DFT results

We ran PBE0@PBE on AlBiO4 in P3221, trigonal and found that its calculated energy band gap is 3.5 eV.
When a two-dimensional (2D) nanosheet of TeI (biaxial strain ε∥ = +0.75%) is calculated with WC, the calculated energy band gap is 0.8 eV.
When Na2Zn2SiSe in P4mm, tetragonal ((001) in-plane biaxial strain of +3%) is calculated with HSE06@PBE, the calculated energy band gap is 0.7 eV.
We ran DFT-LDA on BaMoS4 in I41/a, tetragonal and found that its calculated energy band gap is 0.9 eV.
When BiSbTe3 in Cc, monoclinic (pressurized to 1 GPa) is calculated with HSE06@PBE (remark: doubtful: the k-points may have missed a band edge, or a crossing of bands), the calculated energy band gap is 0.4 eV.
When Ga6P4SbAs in Pm, monoclinic is calculated with HSEsol, the calculated energy band gap is 1.3 eV.
When zinc-blende GaP is calculated with HSE06@PBE, the calculated energy band gap is 2.3 eV. Experiment gives it a band gap of 2.2 eV (surface-barrier photoresponse).
When YScIn2N4 in Cm, monoclinic is calculated with HSE06 hybrid DFT, the calculated energy band gap is 2.1 eV.
When TiRu3O8 in C2/m, monoclinic is calculated with optB88-vdW, the calculated energy band gap is 0.0 eV.
We ran DFT (PBE) on a two-dimensional (2D) nanosheet of Sb2Se3 and found that its calculated energy band gap is 0.8 eV.
We ran DFT-LDA on RuPtPdNi in Pmmm, orthorhombic (strained +4.5% in shear between [001] and [010]) and found that its calculated energy band gap is 0.0 eV.
When t-Te is calculated with r2SCAN+D3(BJ), the calculated energy band gap is 0.3 eV. As measured, it has a band gap of 0.33 eV.
When ordered Ge0.5Si0.5O2 in P63, hexagonal (pressurized to 12 GPa) is calculated with GW (G₀W₀@PBE), the calculated energy band gap is 7.6 eV.
When LaRhGa3 in I4mm, tetragonal is calculated with DFT (PBEsol), the calculated energy band gap is 0.0 eV.
When PtCoAl4 in I422, tetragonal is calculated with DFT (PBE), the calculated energy band gap is 0.0 eV.
When a two-dimensional (2D) nanosheet of GeSSe (in the SnSSe lattice) is calculated with HSE06 hybrid DFT, the calculated energy band gap is 1.2 eV.
We ran HSE06 hybrid DFT on HgTe in P3221 (-0.5% biaxial strain in the (0001) plane) and found that its calculated energy band gap is 1.1 eV. When unstrained HgTe (zincblende, F-43m) is measured, the band gap is 0.0 eV (298 K, zero-gap, direct).
When TiS in P4/nmm (on the lattice of ZrS) is calculated with r2SCAN meta-GGA, the calculated energy band gap is 0.0 eV.
When PbAl2TiO6 in I-42m, tetragonal is calculated with DFT-LDA, the calculated energy band gap is 0.8 eV.
When La2PtSiO6 in R-3, rhombohedral is calculated with AM05, the calculated energy band gap is 0.0 eV.
When InTe in P63/mmc is calculated with PBE0, the calculated energy band gap is 1.4 eV. Measurements on InTe (P63/mmc) find a band gap of 2.1 eV (film, 1 layer, scanning tunnelling spectroscopy).
We ran HSE03 on K2GeF6 in P-3m1, trigonal and found that its calculated energy band gap is 8.4 eV.
We ran PBE+D3 on In3PAs2 in P3m1, trigonal (ordered P3m1 structure with 17% unlike-atom pairs) and found that its calculated energy band gap is 0.0 eV. Measurements on In3PAs2 (alloy, F-43m) find a band gap of 0.7 eV (0 K, transmission edge and photoluminescence).
We ran DFT-LDA on a two-dimensional (2D) nanosheet of CrTe2 (-0.8% uniaxial strain along the shortest lattice vector) and found that its calculated energy band gap is 0.0 eV.
We ran HSE06@PBE on cubic SrF2 ((110)-plane biaxial strain: +1.6%, cell clamped out of plane) and found that its calculated energy band gap is 8.9 eV.
When wurtzite GaN is calculated with r2SCAN0, the calculated energy band gap is 3.9 eV. As measured, it has a band gap of 3.4 eV (bulk).
When α-NaOH is calculated with GW (G₀W₀@PBE), the calculated energy band gap is 5.7 eV.
When GeSi2N4 in Pm, monoclinic (-3% [010] uniaxial strain) is calculated with HSE06@PBE, the calculated energy band gap is 5.3 eV.
When TaNbRu6 in P4/mmm (+1.5% biaxial strain in the (100) plane, other dimensions held) is calculated with DFT (PBEsol), the calculated energy band gap is 0.0 eV.
We ran DFT (PBE) on TiSnSi2O8 in P3, trigonal (ordered P3 structure with 100% unlike-atom pairs) and found that its calculated energy band gap is 3.0 eV.
When Sb2As2Se3Te3 in Pm, monoclinic (+2.4% [100] uniaxial strain) is calculated with HSE06@PBE, the calculated energy band gap is 0.4 eV.
We ran GLLB-SC on příbramite (CuSbSe2) ((001) in-plane biaxial strain of +3%) and found that its calculated energy band gap is 1.2 eV. When unstrained CuSbSe2 (Pnma) is measured, the optical gap is 1.05 eV.